According to DFT-HSE06, tetragonal Zr₄Pd₅In [P4/mmm] (-1% strain applied along the [110] axis) has a calculated VBM–CBM gap of 0.0 eV.
According to DFT-r2SCAN, orthorhombic Mg₃HfTi₂Ag₆ [Cmmm] has a DOS within ~0.4 eV of EF of 0.566 states/eV per atom, a spin polarisation near the Fermi level of 19.02 % and a maximum spin magnetic moment on a single atom of 1.108 μB.
According to SCAN, cubic Fr₂KGaCl₆ [Fm3̄m] (remark: doubtful) has a directional harmonic mean hole mass ⟨1/mh*⟩⁻¹ of 2.402 m₀.
According to DFT-r2SCAN, rhombohedral ScInGaAlO₆ [R3] has a calculated VBM–CBM gap of 3.4 eV.
According to BEEF-vdW, tetragonal Cd₂GeO₄ [I4/mmm] has a calculated minimum direct band gap of 1.137 eV.
According to DFT-r2SCAN, hcp Hf has a ρ of 13.33 g/cm³, an a of 3.195 angstrom and a lattice parameter c of 5.031 angstrom. When it is measured, the density is 13.28 g/cm³ (hexagonal, 293 K) and a = 3.195, c = 5.051 Å.
At the SCAN level, Hf2V2SiGe [I4mm] shows a DOS within ~0.2 eV of EF of 0.470 states/eV per atom.
At the DFT-r2SCAN level, hexagonal TiNi₃Ge₂ [P6₃/mmc] (-0.8% strain applied along the [0001] axis) shows an atomic volume of 13 Å³/atom.
According to EAM (force field), tetragonal TiCu₂Al [P4/mmm] (remark: doubtful: it relaxed to a cell whose proportions differ from the given one's by over 8%) has a bulk modulus of 76 GPa.
At the PET-OMat-S (machine-learned potential) level, Ag2Cu3PdSn2 [Pm] shows an isotropic shear modulus μ (Hill approximation) of 26.98 GPa, a Young's modulus (Voigt–Reuss–Hill average) of 73.96 GPa, a ν (Hill average) of 0.370, a longitudinal acoustic velocity (polycrystalline average) of 3.729 km s⁻¹, a transverse wave speed cT in a polycrystalline solid of 1.692 km s⁻¹ and a Debye characteristic temperature from elastic data of 223.0 K.
According to MACE-MPA-0 (machine-learned potential), V4NbCN4 [R3m] has an isotropic shear modulus μ (Hill approximation) of 97.35 GPa, a Young's modulus (Voigt–Reuss–Hill average) of 263.0 GPa, an elastic stiffness constant C11 of 430.3 GPa, an elastic stiffness constant C12 of 218.7 GPa, an elastic stiffness constant C13 of 230.0 GPa and an elastic stiffness constant C33 of 428.2 GPa.
According to DFT-r2SCAN, orthorhombic CaSe₂ [Pna2₁] has an E_f of -1.5 eV/atom.
At the N12 level, tetragonal Ag₉Cu [P4/m] (remark: doubtful: it includes the strain energy of another functional's geometry) shows an E_f of 0.0 eV/atom.
According to MACE-MPA-0 (machine-learned potential), orthorhombic PdTe₅ [Cmmm] has an atomic volume of 31 Å³/atom.
According to r2SCAN+D3(BJ), rhombohedral FeCl₂F₆ [R3̄] (remark: doubtful) has an atomic volume of 15 Å³/atom.
At the MACE-MPA-0 (machine-learned potential) level, LaLuP2 [Imma] shows an isotropic shear modulus μ (Hill approximation) of 54.05 GPa, a Young's modulus (Voigt–Reuss–Hill average) of 132.2 GPa, a highest Γ-point phonon frequency of the simulation cell of 315.2 cm-1, a total-energy difference E − E(ordered R3̄m) of 41.09 meV/atom, a ν (Hill average) of 0.223 and a longitudinal acoustic velocity (polycrystalline average) of 4.857 km s⁻¹.